Computed values

Nb2S5 in P2/m by DFT-PBEsol → volume 23.8 Å^3/atom
cubic Cs3AlF6, [110] axis strained uniaxially by +1% by PET-MAD-S 1.6 (machine-learned potential) → volume 19.8 Å^3/atom; vs expt.: unstrained Cs3AlF6 (Fm-3m): volume 20.26 Å³/atom (diffraction)
Na2CoAlF7 in Imma by PBE+U → volume 12.5 Å^3/atom; vs expt.: Na2CoAlF7 (C2/c): volume 12.01 Å³/atom (diffraction)
WO3 in P4/nmm, +2% uniaxial strain along [110] by DFT-PBEsol → volume 14.1 Å^3/atom; vs expt.: unstrained WO3 (P4/nmm): volume 13.83 Å³/atom (diffraction)
Cd3SeTe2 in Imm2 by DFT-PBEsol → volume 31.8 Å^3/atom
InAl2P2Sb in P3m1 by PET-MAD-S 1.6 (machine-learned potential) → volume 25.0 Å^3/atom
bcc Fe in Im-3m by DFT-r2SCAN → volume 11.9 Å^3/atom; vs expt.: volume 11.84 Å³/atom (diffraction)
ordered W0.75Mo0.25Se2 in P-6m2 by GFN1-xTB (tight binding) (remark: doubtful: it relaxed to a cell whose proportions differ from the given one's by over 8%) → volume 19.0 Å^3/atom
ordered Sn0.75Ge0.25O in Cm, P = 1.5 GPa by rev-vdW-DF2 → volume 16.3 Å^3/atom
SiC in C2/m by DFT-r2SCAN → volume 10.8 Å^3/atom; vs expt.: SiC (R3m): volume 10.33 Å³/atom (diffraction)
RbTe2O6 in Fd-3m by SevenNet-0 (machine-learned potential) → volume 16.2 Å^3/atom
K2NiF4-type Ba2ZrO4, [110] axis strained uniaxially by +1.5% by DFT-PBE → volume 17.4 Å^3/atom; vs expt.: unstrained Ba2ZrO4 (I4/mmm): volume 17.16 Å³/atom (diffraction)
Li2SnF6 in P-31m, [11-20] axis strained uniaxially by -0.5% by DFT-r2SCAN → volume 10.6 Å^3/atom
Li3GaN2 in I41/amd by PET-OMat-S+D3(BJ) (machine-learned potential) → volume 10.9 Å^3/atom; vs expt.: Li3GaN2 (Ia-3): volume 9.20 Å³/atom (diffraction)
cubic MoO3 by PET-OMAD-S (machine-learned potential) → volume 13.6 Å^3/atom; vs expt.: MoO3 (Pnma): volume 12.69 Å³/atom (diffraction)
ordered Si0.5Ge0.5 in Pmma, +1.2% equibiaxial strain in (100) by r2SCAN+rVV10 → volume 21.7 Å^3/atom
Ti3Hf2C2N3 in I4/mmm by optB86b-vdW → volume 10.7 Å^3/atom
MgSnZn2O4 in P-42m, -0.8% uniaxial strain along [001] by MACE-MPA-0+D3(BJ) (machine-learned potential) → volume 13.6 Å^3/atom
ScIn3N4 in Pm-3m by DFT-r2SCAN → volume 12.4 Å^3/atom
ordered Hf0.25Zr0.25Ti0.5Se2 in Pm by DFT-PBE → volume 22.3 Å^3/atom
ordered Ba0.5Sr0.5ZrO3 in Amm2, +3% equibiaxial strain in (100) by DFT-PBEsol → volume 15.0 Å^3/atom
ordered NaBeAs0.5Sb0.5 in P-6m2 by PET-MAD-S 1.6 (machine-learned potential) → volume 20.9 Å^3/atom
GeC3 in P-4m2 by DFT-PBE → volume 8.7 Å^3/atom
rhombohedral Sb by PET-MAD-S 1.6 (machine-learned potential) → volume 31.7 Å^3/atom; vs expt.: volume 29.96 Å³/atom (4 K, diffraction)
SrRuO3 in Cmcm by DFT-PBE → volume 12.4 Å^3/atom; vs expt.: SrRuO3 (Pnma): volume 12.08 Å³/atom (diffraction)
MnTiO3 in R3c, P = 8 GPa by DFT-PBEsol → volume 10.0 Å^3/atom; vs expt.: MnTiO3 (R-3) at ambient pressure: volume 10.89 Å³/atom (diffraction)
Mo3VS2Te6 in Pmm2, +3% biaxial strain in the (010) plane by DFT (LDA) → volume 23.4 Å^3/atom
PdNi3Si4 in Pm, [001] axis strained uniaxially by -1.2% by GFN1-xTB (tight binding) (remark: doubtful: it relaxed to a cell whose proportions differ from the given one's by over 8%) → volume 14.3 Å^3/atom
tetragonal La4Ni3O10 by MACE-MPA-0 (machine-learned potential) → volume 12.4 Å^3/atom; vs expt.: La4Ni3O10 (Cmce): volume 12.16 Å³/atom (diffraction)
CdAl2SnO6 in P-6m2 by DFT-r2SCAN → volume 12.3 Å^3/atom
wurtzite AlAs in P63mc by SCAN → volume 22.8 Å^3/atom; vs expt.: AlAs (F-43m): volume 22.67 Å³/atom (diffraction)
TaNb2P3 in Cc by DFT-PBEsol → volume 15.5 Å^3/atom